DFT results

Formula & Space group & Case & Functional & Remark & net magnetization [Bohr magnetons per atom] & lab value \\
\hline
NbMn & Cmmm & (010) surface, 13.4 Å film & DFT-LDA & - & 0.09 & - \\
CoRuGeSi & P2$_{1}$, No. 4 & - & r²SCAN & - & 0.25 & - \\
Ga$_{2}$FeMoGe$_{2}$ & P$\bar{4}$m2, No. 115 & - & AM05 & - & 0.41 & - \\
CoRuSi$_{2}$ & P2$_{1}$, No. 4 & - & GGA-PBE & - & 0.23 & - \\
Ni2Ag3 & - & (100) film, about 8 Å thick & GGA-PBEsol & - & 0.06 & - \\
Fe$_{4}$CrTi$_{3}$S$_{8}$ & P$\bar{3}$m1, No. 164 & - & GGA-PBE & - & 0.77 & - \\
L10 NiFe(110) surface & - & 3.5 Å thick layer & GGA-PBE & - & 1.82 & - \\
ZnMnS$_{2}$ & P4/mmm, No. 123 & - & DFT-LDA & - & 1.00 & - \\
Co & Fm-3m & (111) surface, 4.0 Å film & revPBE & - & 1.68 & - \\
Bi$_{2}$MnSe$_{2}$Te$_{2}$ & R$\bar{3}$m, No. 166 & - & r2SCAN+rVV10 & - & 0.71 & - \\
Pd$_{2}$EuSi$_{2}$ & I4/mmm, No. 139 & - & GGA-PBEsol & - & 1.36 & - \\
PdMnGe & P$\bar{6}$2m, No. 189 & - & GGA-PBEsol & - & 1.12 & net moment 1.17 μB/atom (at 6 K) \\
CuNi$_{2}$(100) surface & I4/mmm, No. 139 & 6.2 Å thick layer & GGA-PBEsol & - & 0.38 & - \\
Ga$_{6}$MnLa$_{2}$(111) surface & Fm$\bar{3}$m, No. 225 & 5.1 Å thick layer & GGA-PBEsol & - & 0.20 & - \\
L10 NiPd(110) surface & P4/mmm, No. 123 & 9.4 Å thick layer & r2SCAN+rVV10 & - & 0.64 & - \\
manganese dioxide (MnO$_{2}$) & - & (100)-oriented film, roughly 9 angstroms thick & DFT-LDA & not the ground state & 0.99 & - \\